Simulation summary

A neutral S interstitial in Ca3Sc3ZnS8 (R-3m) (60-atom cell) was studied in PBEsol, where its density of electronic states g(E) within roughly 0.4 eV on either side of the Fermi level equals 0.240 states/eV per atom.
Within r²SCAN, a (001)-oriented surface of BeTlBr3 (No. 12) (10.8 Å film) is found to have a conduction band minimum below the vacuum level of 2.78 eV.
Iron incorporated on the vanadium sublattice (Fe(V)) (site 4 of 4) in V15Ru (No. 221) (1 in 30) was studied in PBEsol, where its ΔE_sub equals -0.59 eV.
Within MACE-MPA-0 (machine-learned potential), Rb2Li2PbO4 (No. 12) is found to have a compression modulus of 57 GPa.
A (11-20)-oriented surface of IrCo4Ni3 (No. 156) (3.8 Å film) was studied in HSE06 (remark: doubtful: the cells may be in different spin or electronic states, so their differences needn't come from the stated change), where its density of electronic states g(E) within roughly 0.2 eV on either side of the Fermi level equals 0.193 states/eV per atom, its degree of spin polarisation around EF equals 17.34 % and its maximum spin magnetic moment on a single atom equals 2.209 μ_B.
Neutral iridium on the gallium site (IrGa) in Sc3Ir2Ga3 (No. 157) (24-atom cell, from the pure elements) was studied in HSE06 (remark: doubtful: it includes the strain energy of another functional's geometry), where its formation enthalpy equals -0.06 eV.
Co5WSi4 (No. 123) was studied in r²SCAN, where its density of electronic states g(E) within roughly 0.4 eV on either side of the Fermi level equals 0.305 states/eV per atom, its degree of spin polarisation around EF equals 28.97 % and its maximum spin magnetic moment on a single atom equals 0.914 μ_B.
Within r²SCAN, a (11-20) film of HgGeS (about 9 Å thick, with Sn for the outermost Ge) is found to have an ionization potential (IP) of 4.69 eV.
Hf substituting for In in rock-salt InSe (Fm-3m) (1 in 16) was studied in SG4, where its density of electronic states g(E) within roughly 0.4 eV on either side of the Fermi level equals 0.423 states/eV per atom.
Within r²SCAN+rVV10, Pd2AgZn (No. 225) is found to have a density of electronic states g(E) within roughly 0.4 eV on either side of the Fermi level of 0.216 states/eV per atom.
Within LDA, a 2D sheet of CaTlSCl (No. 160) (1 layer) is found to have a hole eff. mass (directional harmonic avg.) of 5.081 m₀.
Within N12, fluorine incorporated on the oxygen sublattice (FO) (next to 3 Ga and 1 Ni) in NiGa2O4 (No. 74) (1 in 16) (remark: not the ground state; doubtful: the moment doesn't fit the electron count, so bands are partly filled on this k-mesh) is found to have a calculated maximum gap around the Fermi energy of 0.353 eV and a calculated energy gap between occupied and unoccupied states of 0.000 eV. When NiGa2O4 (alloy, Fd-3m) is measured, the band gap is 3.8 eV (film, spectroscopic ellipsometry).
Within r²SCAN, a (001)-oriented surface of Nb8Fe (No. 69) (13.6 Å film) is found to have an average nearest-neighbor distance ⟨dNN⟩ of 2.705 Å, a film thickness t from the outermost nuclear positions of 11.36 Å and a shortest nearest-neighbor distance of 2.627 Å.
Within r²SCAN, gold incorporated on the platinum sublattice (AuPt) (site 1 of 3) in Pt3Si (No. 12) (1 in 24) is found to have a ΔE_sub of 0.94 eV.
Within r²SCAN+D3(BJ), Ge substituting for Te in MgTe (F-43m) (1 in 16) is found to have a ΔE_sub of 4.37 eV.
Te substituting for Br in a sheet of Sr2SeBr2 (1 in 14) was studied in TASK, where its net magnetic moment of the simulation cell (spin only) equals 1 μ_B.